Au2CuIn3Sn6 [P3m1], -0.8% biaxial strain in the (0001) plane by PBEsol → strain normal to the (0001) plane 0.797 %
TiZr2SiO8 [Cmm2] by PBE → volume 11.1 Å³ per atom
RuNiCu$_3$ [I4mm, No. 107], (110) plane strained biaxially by -0.8% by PBEsol → volume 11.6 Å³ per atom
β-LiAl [Fd$\bar{3}$m, No. 227], P = 8 GPa by r2SCAN → density of states within about 0.2 eV of the Fermi level 0.119 states/eV per atom, melting point 1323 K [observed: LiAl (Fd-3m) at ambient pressure: melting point = 700 °C]
KIn2CSb [P4mm], +3% biaxial strain in the (001) plane by PBE → volume 30.0 Å³ per atom
Na2TeO3 [Pma2] by PBEsol → mean electron effective mass 0.97 electron masses
zinc-blende GaAs [F$\bar{4}$3m, No. 216], uniaxial strain ε = +3% along [110] by PBEsol0 (remark: doubtful: the step to a band edge, which was taken from another method's bands, may not hold here) → calculated band gap 1.23 eV [observed: unstrained GaAs (zincblende, F-43m): band gap = 1.42 eV (300 K, spectroscopic ellipsometry)]
GeTiO$_3$ [P4mm, No. 99] by PBE → density 4.218 g/cm³, mean distance to the nearest neighbour 1.919 Å, lattice constant a 3.755 Å, lattice constant c 4.705 Å, mean distance from the Ge site to its 8 nearest neighbours 2.558 Å
2H-CuInO$_2$, (0001) plane strained biaxially by -2.4% by LDA (remark: without LO-TO splitting) → highest zone-center phonon frequency 743 cm⁻¹ [observed: unstrained CuInO2 (3-layer polytype, R-3m): highest zone-centre phonon = 678 cm⁻¹ (powder, Raman)]
Pb2CoZnS4 [P4/mmm], at 2 GPa by PBEsol → net magnetic moment 0.20 μB per atom
monoclinic AlNbO$_4$, (100) plane strained biaxially by +1.5% by PBE → energy relative to the unstrained cell 4.885 meV/atom, mean in-plane stress, positive in tension 4.374 GPa
InGa2Al5N8 [P-42m] by LDA → hole mass (harmonic mean over directions) 0.553 m_e